Computed values

## calcium monosulfide (CaS) (R3m)
GW (G0W0 from r²SCAN) results
computed direct band gap: 5.295 eV
experimental value: CaS (phase not stated): smallest direct gap 5.34 eV (2 K, at X)

## hexagonal perovskite Ba5Ta4O15, +1% (0001) biaxial strain
PET-OMAD-S+D3(BJ) (machine-learned potential) results
volume: 14 Å^3/atom
experimental value: unstrained Ba5Ta4O15 (P-3m1): volume 14.23 Å³/atom (diffraction)

## YRu2GeAs (I4mm)
GGA-PBEsol results
remark: doubtful: it relaxed to a cell whose proportions differ from the given one's by over 8%
computed energy band gap: 0.0 eV

## Au3 Ba1 Pt2 (Cmmm)
optPBE-vdW results
volume: 22 Å^3/atom

## N3 Ta2 Ti1 (Amm2)
GGA-PBEsol results
remark: without LO-TO splitting
ω_max(Γ): 591 cm⁻¹

## As4 Co2 La2 Ni1 Pt1 (C222)
r²SCAN results
remark: doubtful
ΘD (elastic): 276.4 K

## rubidium hexachlorostannate(IV) (Rb2SnCl6) (P-3m1)
r²SCAN+rVV10 results
E_f: -1.8 eV/atom
experimental value: Rb2SnCl6 (Fm-3m): formation enthalpy -1529 kJ/mol (single crystal, 298 K)

## At3 K1 Na2 (P-3m1)
LDA results
average electron effective mass: 0.19 m0

## Ag1 F2 K1 (R-3m)
GGA-PBEsol results
lowest Γ-point phonon frequency excluding acoustic modes (imaginary reported as negative): 91.20 cm⁻¹
⟨ε∞⟩: 2.584
directionally averaged long-wavelength refractive index: 1.608
refractive index difference ne − no: -0.074

## B2 ruthenium monoaluminide (Pm-3m)
HSE results
remark: without LO-TO splitting
ω_max(Γ): 317 cm⁻¹

## Br1 Cl1 I2 Rb2 (Cm)
B1WC results
computed direct band gap: 3.052 eV

## HfMo2Si6 (C222)
GGA-PBEsol results
volume: 14 Å^3/atom

## zircon-type yttrium vanadate, pressure: 3 GPa
DD-r²SCANH results
computed energy band gap: 5.3 eV
experimental value: YVO4 (I41/amd) at ambient pressure: band gap 3.8 eV

## Cs2LiAg3F6 (C2), on the lattice of Cs2Na3LiF6
HISS results
computed energy band gap: 4.3 eV

## Al4 As1 In2 Sb5 (P3m1), keeping the Ga2Al4AsSb5 lattice
GGA-PBEsol results
remark: without LO-TO splitting
ω_max(Γ): 367 cm⁻¹

## CsNaAg2Te2 (P-3m1)
HSE results
computed energy band gap: 1.4 eV

## NbTiGe2 (P2/m)
r²SCAN+SOC results
computed energy band gap: 0.0 eV

## Rh1 Ta3 (Fm-3m)
r²SCAN results
electronic DOS in a window of about ±0.2 eV centered on the Fermi energy: 0.458 states/eV per atom
Fermi velocity averaged over the Fermi surface: 3.570 10⁵ m/s

## Ge1 Si7 (Cm), -2.4% biaxial strain parallel to (001), zero out-of-plane strain
HSE results
average nearest-neighbour interatomic distance: 2.317 Å
shortest center-to-vertex distance in the Si coordination polyhedron: 2.308 Å
maximum first-shell Si–neighbour separation r_max: 2.367 Å

## AgRhS2 (P3m1)
SevenNet-l3i5 (machine-learned potential) results
remark: without LO-TO splitting
ω_max(Γ): 332 cm⁻¹

## Ba3 Bi2 Ca3 H3 Sb1 (R32), pressure: 8 GPa
HSE03 results
volume: 24 Å^3/atom

## HgZn4SeTe4 (Cm)
GGA-PBEsol results
lowest Γ-point phonon frequency excluding acoustic modes (imaginary reported as negative): 25.89 cm⁻¹

## Al2 Ga1 In1 Zn1 (I4mm)
LDA results
remark: doubtful: it includes the strain energy of another functional's geometry
E_f: 0.0 eV/atom

## Al2 In1 N3 (P-3m1), +3% strain along [1-100], no Poisson relaxation
B3LYP results
computed energy band gap: 3.8 eV

## C4 Si1 Ta1 Ti2 (P3m1), -2.4% strain along [0001], no Poisson relaxation
HSE results
lowest Γ-point phonon frequency excluding acoustic modes (imaginary reported as negative): 85.24 cm⁻¹

## Al6 Ga2 Mn1 (P-62m)
r²SCAN results
remark: without LO-TO splitting
ω_max(Γ): 334 cm⁻¹

## As1 Ga5 Sb4 (Imm2)
HSE results
computed energy band gap: 0.7 eV
experimental value: GaAs0.2Sb0.8 (alloy, F-43m): band gap 0.68 eV (polycrystal, 300 K, optical)

## ScAlTa2O8 (Cmmm)
GGA-PBEsol results
remark: doubtful
average electron effective mass: 1.00 m0

## S3 Se3 Sn2 Ti1 (P3m1)
HLE16 results
directional harmonic mean hole mass ⟨1/mh*⟩⁻¹: 1.206 m0

## elemental chlorine (Cl) (P2_1/c), pressure: 3 GPa
rVV10 results
computed direct band gap: 1.781 eV

## As2 Ca1 Mn2 (P-3m1)
SCAN results
remark: not the ground state
electronic DOS in a window of about ±0.2 eV centered on the Fermi energy: 0.322 states/eV per atom
near-EF spin polarization: -51.55 %
maximum spin magnetic moment on a single atom: 4.369 μ_B

## Nb1 V4 Zr1 (F-43m), keeping the TaNbV4 lattice
GGA-PBEsol results
electronic DOS in a window of about ±0.2 eV centered on the Fermi energy: 1.564 states/eV per atom
isotropically averaged Drude plasma energy: 3.931 eV
product of resistivity and electron mean free path, averaged over directions: 8.391 10⁻¹⁶ Ω m²